First-principles data

| Compound | Symmetry | System | Method | Remark | Result | measured |
|---|---|---|---|---|---|---|
| SnMg2PI3 | P4/mmm, No. 123 | - | SevenNet-l3i5 (machine-learned potential) | - | mean atomic volume 30 A^3/atom | - |
| Zr4Mo5Fe3 | C2/m | -1% uniaxial strain along [010] | EAM (force field) | - | energy relative to the unstrained structure 1.187 meV/atom; uniaxial stress σ (positive in tension) -2.340 GPa | - |
| AlGaB2N4 | Amm2, No. 38 | +2% uniaxial strain along [100], other dimensions held | PBEsol | without LO-TO splitting | top zone-centre optical mode 923 1/cm | - |
| SnPbSe2 | P4/mmm, No. 123 | - | PW91 | - | bulk modulus 50 GPa | - |
| Zr2Zn | I4/mmm, No. 139 | - | PBEsol | - | near-Fermi-level density of states (DOS, window half-width ≈ 0.2 eV) 1.085 states/eV per atom; average Fermi velocity 3.325 10⁵ m/s | - |
| Li6O2ClBr | P4/mmm, No. 123 | - | MACE-MPA-0 (machine-learned potential) | - | bulk modulus 57 GPa | - |
| Al2Ga3P5 | Cm, No. 8 | -3% uniaxial strain along [100] | LDA | - | a 12.32 angstrom; b lattice parameter 3.845 angstrom; lattice constant c 9.363 angstrom; ρ 3.556 g/cc; ⟨dNN⟩ 2.314 angstrom; shortest P nearest-neighbour distance 2.308 angstrom | - |
| MoNbSnSe6 | P3m1, No. 156 | - | r2SCAN | - | calculated VBM–CBM gap 0.0 eV | - |
| ZnGeNAs | P3m1, No. 156 | - | PBE | - | near-Fermi-level density of states (DOS, window half-width ≈ 0.2 eV) 0.537 states/eV per atom | - |
| InGaSSe | R3m | -3% uniaxial strain along [11-20] | PBE+D3(BJ) | - | mean atomic volume 25 A^3/atom | - |
| Ga4AsSb3 | P-4m2 | - | PBE | - | a 4.324 angstrom; lattice constant c 12.18 angstrom; ρ 5.244 g/cc; ⟨dNN⟩ 2.630 angstrom | - |
| GaInS2 | Pmn21, No. 31 | on the lattice of InGaSe2 | PBEsol | - | lowest Γ-point phonon frequency excluding acoustic modes (imaginary reported as negative) 54.16 1/cm; ε∞ (isotropic average) 9.445; n_avg (long-wavelength limit, mean over directions) 3.073 | - |
| NiCo2FeB4 | Pm, No. 6 | at 8 GPa | PBE | - | magnetic moment per atom 0.0 μ_B/atom | - |
| MoWN2 | P3m1, No. 156 | - | PBEsol | - | near-Fermi-level density of states (DOS, window half-width ≈ 0.2 eV) 0.644 states/eV per atom | - |
| GeS | - | two-dimensional structure | HSEsol | - | electron affinity χ 3.1 eV | - |
| Sc5GaN6 | P2/m | - | PBEsol | - | formation energy from the elements -1.8 eV/atom | - |
| Sn2Ge2SeTe3 | - | sheet | LDA | doubtful | valence band maximum below the vacuum level 4.2 eV | - |
| LaYAl2O6 | R32 | -1.5% biaxial strain in the (0001) plane | HSE06@PBE | - | calculated Eg (direct) 6.615 eV | - |
| CrZrN2 | P4/mmm, No. 123 | - | PBEsol | - | mean atomic volume 11 A^3/atom | - |
| ZrTaC2 | R-3m | - | PBE | - | mean atomic volume 12 A^3/atom | - |
| HfVSSe3 | Pm, No. 6 | - | PBE+D3(BJ) | - | formation energy from the elements -1.0 eV/atom | - |
| ZrSi | P63/mmc | - | LDA | - | mean atomic volume 20 A^3/atom | ZrSi (Cmcm): volume 17.49 Å³/atom (diffraction) |
| W3TaSe8 | Pmm2, No. 25 | -1.5% biaxial strain in the (010) plane | GFN1-xTB (tight binding) | - | calculated VBM–CBM gap 0.0 eV | - |
| Ta5Ge3 | I4/mcm, No. 140 | +1% biaxial strain in the (001) plane | PBE | - | near-Fermi-level density of states (DOS, window half-width ≈ 0.4 eV) 0.394 states/eV per atom; energy relative to the unstrained structure 3.689 meV/atom; mean in-plane normal stress in the tension-positive convention 3.484 GPa | - |
| rutile GeO2 | P42/mnm, No. 136 | - | PBE+D3(BJ) | - | energy per atom referenced to the Ima2 structure -131.0 meV/atom | - |
| GaCrS2Br2 | Pmm2, No. 25 | - | rev-vdW-DF2 | - | formation energy from the elements -0.8 eV/atom | - |
| zinc-blende SiSn | - | - | PBEsol | - | calculated Eg (direct) 0.632 eV | - |
| beta′-MgAg | - | - | PBEsol | - | mean atomic volume 18 A^3/atom | volume 16.85 Å³/atom (diffraction) |
| Au3Pd2Pt2Rh | P2/m, No. 10 | -2% biaxial strain in the (001) plane | LDA | doubtful | largest local magnetic moment (spin contribution) 0.000 μ_B | - |
| villiaumite (NaF) | - | +2% uniaxial strain along [110], other dimensions held | PBE | - | ⟨dNN⟩ 2.348 angstrom; shortest Na nearest-neighbour distance 2.348 angstrom; d_max from Na to its first coordination shell 2.371 angstrom | - |
| CdPb2SSe2 | Immm, No. 71 | - | MACE-MPA-0 (machine-learned potential) | - | formation energy from the elements -0.5 eV/atom | - |
| Sn3HfS7Se | P3m1, No. 156 | at 4.5 GPa | SevenNet-0+D3(BJ) (machine-learned potential) | - | mean atomic volume 20 A^3/atom | - |